Calculated properties

DFT-HSE06 run on trigonal MgCu5S5Se in P3m1 finished: D(E) averaged from about 0.4 eV below to about 0.4 eV above E_F = 0.509 states/eV per atom
DFT (LDA) run on RuW3Ni2Co2Al8 in Fmmm finished: D(E) averaged from about 0.4 eV below to about 0.4 eV above E_F = 0.651 states/eV per atom
DFT-r2SCAN run on η-Mn3N2 in I4/mmm, FM state finished: D(E) averaged from about 0.4 eV below to about 0.4 eV above E_F = 0.440 states/eV per atom, spin polarisation near the Fermi level = 10.42 %, maximum local spin moment = 3.537 μ_B [experiment: Mn3N2 (I4/mmm): ordered moment 3.4 μB (for Mn, 11 K, neutron powder diffraction)]
SOGGA run on tetragonal Eu2Rh2Al8SiGe3 in I4mm finished: D(E) averaged from about 0.4 eV below to about 0.4 eV above E_F = 0.656 states/eV per atom, spin polarisation near the Fermi level = 64.50 %, maximum local spin moment = 6.508 μ_B